{"compound": "Ni7 Pt1", "space_group": "No. 187", "system": "+2.4% biaxial (0001) strain at constant perpendicular cell length", "method": "HSE06", "remark": "doubtful: the cells may be in different spin or electronic states, so their differences needn't come from the stated change", "density of states within about 0.2 eV of the Fermi level [states/eV per atom]": 0.288, "spin polarisation near the Fermi level [%]": -27.11, "largest spin moment on one atom [μB]": 0.970}
{"compound": "Ag7 Zn3", "space_group": "No. 12", "system": "(001) biaxial strain, ε = -2%", "method": "HSE06", "calculated band gap [eV]": 0.00}
{"compound": "Hf1 Po1", "space_group": "No. 194", "measured": "volume = 23.95 Å³/atom (diffraction)", "method": "PET-MAD-S 1.6 (machine-learned potential)", "volume [Å³ per atom]": 25.3}
{"compound": "Mn1 Ni3 S4", "space_group": "No. 215", "method": "PET-OMat-S (machine-learned potential)", "bulk modulus [GPa]": 50}
{"compound": "indium nitride (InN)", "space_group": "No. 187", "method": "r2SCAN", "density of states within about 0.2 eV of the Fermi level [states/eV per atom]": 0.104}
{"compound": "double perovskite Ba2YSbO6", "system": "shear strain of +2.25% between the [110] and [001] directions", "method": "r2SCAN0", "calculated smallest direct gap [eV]": 6.972}
{"compound": "Cd1 Ce1 Cu1", "space_group": "No. 189", "method": "HSE12s", "calculated band gap [eV]": 0.00}
{"compound": "N3 Nb2 Ta1", "space_group": "No. 139", "method": "PET-OMat-S (machine-learned potential)", "energy of formation [eV per atom]": -0.94}
{"compound": "Fe2Pd9Bi", "space_group": "I4/mmm", "system": "at 10 GPa", "method": "PBEsol", "remark": "not the ground state", "lattice constant a [Å]": 5.451, "lattice constant c [Å]": 23.02, "density [g/cm³]": 12.41, "mean distance to the nearest neighbour [Å]": 2.681, "shortest distance from Bi to its first shell of neighbours [Å]": 2.726, "longest distance from Bi to its first shell of neighbours [Å]": 2.772}
{"compound": "Al5 In1 P3 Sb3", "space_group": "No. 156", "method": "PET-OMat-S (machine-learned potential)", "bulk modulus [GPa]": 56}
{"compound": "Ge2 Sn1 Te4", "space_group": "No. 12", "system": "(001) biaxial strain, ε = -2.4%", "method": "LDA", "density of states within about 0.2 eV of the Fermi level [states/eV per atom]": 0.408}
{"compound": "Ga1 In1 S2", "space_group": "No. 156", "system": "using the InGaSe2 cell parameters", "method": "r2SCAN+D3(BJ)", "mean electron mass [electron masses]": 0.21}
{"compound": "Co2 Sb2 Zr1", "space_group": "No. 164", "system": "pressurized to 1.5 GPa", "method": "vdW-DF3-opt2", "volume [Å³ per atom]": 18.0}
{"compound": "CsUAuTe3", "space_group": "Cmcm", "system": "+1.2% biaxial strain in the (010) plane", "method": "r2SCAN", "net moment [μB per atom]": 0.33}
{"compound": "Ag1 Au1 In4 Pd6", "space_group": "No. 156", "method": "PBEsol", "remark": "doubtful: two programs disagree under PBEsol", "reflectance at 589 nm [%]": 59.83, "refractive index at 589 nm": 1.699, "refractive index at 193 nm": 1.511}
{"compound": "nitrogen (N)", "space_group": "No. 71", "measured": "N2 (solid): refractive index = 1.22 (4 K)", "method": "rev-vdW-DF2", "onset of strong absorption (10 per μm) [eV]": 7.818, "reflectance at 589 nm [%]": 3.153, "refractive index at 589 nm": 1.432, "extinction coefficient at 589 nm": 0.000, "refractive index at 193 nm": 1.625, "extinction coefficient at 193 nm": 0.000}
{"compound": "Al1 Rh2 Ti1", "space_group": "No. 123", "method": "PET-OMat-S (machine-learned potential)", "energy of formation [eV per atom]": -0.93}
{"compound": "As3 Ge2 Hg2 P1", "space_group": "No. 5", "method": "PBEsol", "energy of formation [eV per atom]": 0.04}
{"compound": "Al1 Co1 Ti1", "space_group": "No. 189", "method": "PBEsol", "lattice constant a [Å]": 6.888, "lattice constant c [Å]": 2.920, "density [g/cm³]": 5.553, "mean distance to the nearest neighbour [Å]": 2.479}
{"compound": "B2 Ge1 Mn1 O6", "space_group": "No. 148", "system": "magnetic moments reversed on every other (0001) plane", "method": "PBEsol", "volume [Å³ per atom]": 9.1}
{"compound": "Cl1 Sb1 Se1", "space_group": "No. 8", "method": "LDA", "remark": "doubtful: it includes the strain energy of another functional's geometry", "energy of formation [eV per atom]": -0.55}
{"compound": "Ga5Sb2AsSe3", "space_group": "Pmm2", "method": "r2SCAN", "volume [Å³ per atom]": 26.9}
{"compound": "Ba1 Pd1 Sb1", "space_group": "No. 194", "method": "PET-OMat-S (machine-learned potential)", "lowest optical phonon at the zone centre (negative if imaginary) [cm⁻¹]": 46.54}
{"compound": "PtTeSe", "space_group": "P-3m1", "method": "r2SCAN+rVV10", "energy of formation [eV per atom]": -0.41}
{"compound": "SrAgAl", "space_group": "P-62m", "method": "PBEsol", "energy of formation [eV per atom]": -0.25}
{"compound": "Fe1 Ni2 Rh1", "space_group": "No. 123", "method": "r2SCAN", "net moment [μB per atom]": 1.37}
{"compound": "Cu2 Hg1 S1 Si1 Te3", "space_group": "No. 7", "method": "HLE16", "calculated smallest direct gap [eV]": 0.910}
{"compound": "ZnGa2GeO6", "space_group": "R3", "method": "WC", "remark": "doubtful: it includes the strain energy of another functional's geometry", "energy of formation [eV per atom]": -1.76}
{"compound": "stannite Ag2ZnSiSe4", "space_group": "No. 121", "system": "(001) biaxial strain, ε = -1.5%", "method": "HSE12s", "calculated band gap [eV]": 1.54}
{"compound": "Mn1 Mo1 V1 W1", "space_group": "No. 131", "system": "uniaxial strain ∥ [001]: +1%, transverse dimensions constant", "method": "r2SCAN", "density of states within about 0.2 eV of the Fermi level [states/eV per atom]": 0.375, "energy relative to the unstrained cell [meV/atom]": 1.995, "uniaxial stress, positive in tension [GPa]": 4.856}
{"compound": "Ag4 Ge3 Sr1", "space_group": "No. 123", "method": "HSE06", "remark": "without LO-TO splitting", "top optical phonon [cm⁻¹]": 225}
{"compound": "Be4 Fe1 Sn1", "space_group": "No. 216", "method": "PBEsol", "bulk modulus [GPa]": 154}